Calculated properties

Within PET-OMat-S (machine-learned potential), AgHfSi2 (space group No. 129) is found to have an energy of formation of -0.28 eV/atom.
spinel Ni2GeO4 was studied in LDA+U, where its net moment equals 0.57 μB/atom.
Within PBEsol, VB3 (space group R-3m) (+1.6% uniaxial strain along [1-100], other dimensions held) is found to have a density of states within about 0.2 eV of the Fermi level of 0.171 states/eV per atom, an energy relative to the unstrained cell of 3.366 meV/atom and a uniaxial stress, positive in tension of 8.880 GPa.
Within MS0, VNbF6 (space group No. 225) (remark: not the ground state) is found to have a volume of 16.3 Å³/atom.
Within HISS, Sn4Mn4YLa2 (space group No. 71) (under 2 GPa) (remark: not the ground state) is found to have a net moment of 1.60 μB/atom.
Within LAK, AlAuS2 (space group No. 160) is found to have a volume of 19.1 Å³/atom.
Within EAM (force field), Pt3Fe (space group No. 166) (in the unit cell of MoPt3) is found to have a bulk modulus of 163 GPa.
CaYLi2Sn2 (space group P-3m1) was studied in rev-vdW-DF2, where its density of states within about 0.2 eV of the Fermi level equals 0.469 states/eV per atom.
Within MS2, rock-salt HgO (space group Fm-3m) (at 8 GPa) is found to have a volume of 13.6 Å³/atom. As measured, HgO (Imm2) at ambient pressure has a volume of 16.13 Å³/atom (diffraction).
V8Ta (space group I4/mmm) (+1.5% biaxial strain in the (001) plane, other dimensions held) was studied in r²SCAN, where its mean distance to the nearest neighbour equals 2.553 Å, its shortest distance from Ta to its first shell of neighbours equals 2.739 Å and its longest distance from Ta to its first shell of neighbours equals 3.129 Å.
Within r²SCAN, CdC2N2S2 (space group No. 15) is found to have a mean electron mass of 1.21 m_e.
TaMo2N3 (space group R32) was studied in PET-MAD-S 1.6 (machine-learned potential), where its volume equals 10.3 Å³/atom.